| formula | symmetry | system | functional | remark | result | measured |
|---|---|---|---|---|---|---|
| ordered Mg<sub>0.75</sub>Zn<sub>0.25</sub>O | Imm2 | Ga<sub>Zn</sub> center, on 1 of 4 sublattice sites | r2SCAN+D4 | - | theoretical widest gap in the density of states around E<sub>F</sub> 2.691 eV; theoretical E<sub>gap</sub> (HOMO-LUMO) 0.000 eV | - |
| WMoSe<sub>3</sub>Te | P-3m1 | Bi<sub>Te</sub> center, on 1 of 8 sublattice sites | vdW-DF-cx | doubtful: the moment doesn't fit the electron count, so bands are partly filled on this k-mesh | theoretical widest gap in the density of states around E<sub>F</sub> 0.580 eV; theoretical E<sub>gap</sub> (HOMO-LUMO) 0.000 eV | - |
| InAl3B2As6 | P1 | Zn substituting for B (site 1 of 2), 1 in 8 | r2SCAN meta-GGA | - | theoretical widest gap in the density of states around E<sub>F</sub> 0.494 eV; theoretical E<sub>gap</sub> (HOMO-LUMO) 0.000 eV | - |
| KNb<sub>3</sub>O<sub>8</sub> (potassium triniobate) | Cmcm | - | r2SCAN meta-GGA | - | theoretical widest gap in the density of states around E<sub>F</sub> 3.111 eV; theoretical E<sub>gap</sub> (HOMO-LUMO) 3.111 eV | band gap 3.7 eV (powder) |
| SrHOI | C2/m | neutral Va<sub>Sr</sub> center, 32-atom supercell | HSE03 | doubtful: the moment doesn't fit the electron count, so bands are partly filled on this k-mesh | theoretical widest gap in the density of states around E<sub>F</sub> 4.191 eV; theoretical E<sub>gap</sub> (HOMO-LUMO) 0.000 eV; M<sub>tot</sub> per cell 1 Bohr magnetons; max. atomic spin moment m<sub>s</sub> 0.564 Bohr magnetons | - |
| Cd7ZnS5Se3 | P3m1 | neutral Cd interstitial, 48-atom cell | B3PW91 | - | theoretical widest gap in the density of states around E<sub>F</sub> 0.949 eV; theoretical E<sub>gap</sub> (HOMO-LUMO) 0.936 eV | - |
| orthorhombic cesium lead trichloride | Pnma | neutral Va<sub>Cl</sub> center (site 2 of 2), 40-atom supercell | AM05 | - | theoretical widest gap in the density of states around E<sub>F</sub> 1.833 eV; theoretical E<sub>gap</sub> (HOMO-LUMO) 0.000 eV | - |
| Cu<sub>2</sub>Ga<sub>2</sub>S<sub>3</sub>Te | C2 | P<sub>S</sub> center (site 1 of 2), on 1 of 12 sublattice sites | r2SCAN meta-GGA | - | theoretical widest gap in the density of states around E<sub>F</sub> 0.901 eV; theoretical E<sub>gap</sub> (HOMO-LUMO) 0.000 eV | - |
| layered lithium niobite | - | Ca<sub>Li</sub> center, on 1 of 8 sublattice sites | HSE06 hybrid DFT | - | theoretical widest gap in the density of states around E<sub>F</sub> 2.298 eV; theoretical E<sub>gap</sub> (HOMO-LUMO) 0.000 eV | - |
| Pb<sub>4</sub>SnS<sub>4</sub>Se | C2/m | neutral O<sub>i</sub> center, 30-atom supercell | HISS | doubtful: the cells may differ in a second way, such as a distortion that only some of them made, so their differences needn't come from the stated change | theoretical widest gap in the density of states around E<sub>F</sub> 0.755 eV; theoretical E<sub>gap</sub> (HOMO-LUMO) 0.755 eV | - |
| eulytite (bismuth orthosilicate) | - | - | DD-PBE0 | - | theoretical widest gap in the density of states around E<sub>F</sub> 6.106 eV; theoretical E<sub>gap</sub> (HOMO-LUMO) 6.106 eV | optical gap 4.35 eV (single crystal, transmission cut-off wavelength) |
| In<sub>4</sub>GaAl<sub>2</sub>As<sub>7</sub> | Cm | - | r2SCAN0 | - | theoretical widest gap in the density of states around E<sub>F</sub> 2.067 eV; theoretical E<sub>gap</sub> (HOMO-LUMO) 2.067 eV | - |
| Cd<sub>2</sub>P<sub>3</sub>I | C2/c | Br<sub>I</sub> center, on 1 of 6 sublattice sites | HISS | - | theoretical widest gap in the density of states around E<sub>F</sub> 2.177 eV; theoretical E<sub>gap</sub> (HOMO-LUMO) 2.177 eV | undoped Cd2P3I (C2/c): band gap 1.74 eV (powder) |
| GeSi<sub>6</sub> | I4<sub>1</sub>/amd | - | GFN1-xTB (tight binding) | - | theoretical widest gap in the density of states around E<sub>F</sub> 0.235 eV; theoretical E<sub>gap</sub> (HOMO-LUMO) 0.235 eV | - |
| NaCl-type gallium(III) nitride | - | Eu<sub>Ga</sub> center, on 1 of 27 sublattice sites | r2SCAN+SOC | - | theoretical widest gap in the density of states around E<sub>F</sub> 0.646 eV; theoretical E<sub>gap</sub> (HOMO-LUMO) 0.000 eV | undoped GaN (P63mc): band gap 3.34 eV |
| Li<sub>2</sub>PbGeCl<sub>6</sub> | R3 | Sb<sub>Ge</sub> center, on 1 of 4 sublattice sites | HSE06 hybrid DFT | - | theoretical widest gap in the density of states around E<sub>F</sub> 2.882 eV; theoretical E<sub>gap</sub> (HOMO-LUMO) 0.592 eV; M<sub>tot</sub> per cell 1 Bohr magnetons; max. atomic spin moment m<sub>s</sub> 0.574 Bohr magnetons | - |
| beta-tellurium monoiodide | - | - | DFT-LDA | - | theoretical widest gap in the density of states around E<sub>F</sub> 0.577 eV; theoretical E<sub>gap</sub> (HOMO-LUMO) 0.577 eV | band gap 0.78 eV (β, single crystal, thermal gap from conductivity, electrical conductivity vs temperature) |
| Ba<sub>4</sub>P<sub>2</sub>S | I4<sub>1</sub>/amd | Sb<sub>P</sub> center, on 1 of 8 sublattice sites | MS-B86bl | - | theoretical widest gap in the density of states around E<sub>F</sub> 1.383 eV; theoretical E<sub>gap</sub> (HOMO-LUMO) 1.383 eV | - |
| SrGa<sub>4</sub>O<sub>7</sub> | Pmn2<sub>1</sub> | neutral Va<sub>O</sub> center (site 4 of 4), 48-atom supercell | PBEsol0 | - | theoretical widest gap in the density of states around E<sub>F</sub> 4.282 eV; theoretical E<sub>gap</sub> (HOMO-LUMO) 4.282 eV | - |
| BaSO4 | Pnma | neutral S vacancy, 48-atom cell | optB88-vdW | - | theoretical widest gap in the density of states around E<sub>F</sub> 3.262 eV; theoretical E<sub>gap</sub> (HOMO-LUMO) 1.689 eV | - |
| RbLiSe | P4/nmm | neutral H interstitial, 24-atom cell | HSE06 hybrid DFT | - | theoretical widest gap in the density of states around E<sub>F</sub> 2.142 eV; theoretical E<sub>gap</sub> (HOMO-LUMO) 0.886 eV; M<sub>tot</sub> per cell 1 Bohr magnetons; max. atomic spin moment m<sub>s</sub> 0.307 Bohr magnetons | - |
| MgHgSeTe | Pmm2 | neutral Te<sub>Se</sub> center, 32-atom supercell | HSE06 hybrid DFT | - | theoretical widest gap in the density of states around E<sub>F</sub> 1.250 eV; theoretical E<sub>gap</sub> (HOMO-LUMO) 1.250 eV | - |
| La2Sn2O7 | Fd-3m | As substituting for O (next to 4 La), 1 in 28 | HSE06 hybrid DFT | - | theoretical widest gap in the density of states around E<sub>F</sub> 1.981 eV; theoretical E<sub>gap</sub> (HOMO-LUMO) 0.000 eV; M<sub>tot</sub> per cell 1 Bohr magnetons; max. atomic spin moment m<sub>s</sub> 0.470 Bohr magnetons | undoped La2Sn2O7 (pyrochlore, Fd-3m): band gap 4.5 eV |
| MgHN | Ama2 | P substituting for N, 1 in 16 | evGW0@r2SCAN | - | theoretical widest gap in the density of states around E<sub>F</sub> 4.381 eV; theoretical E<sub>gap</sub> (HOMO-LUMO) 4.381 eV | - |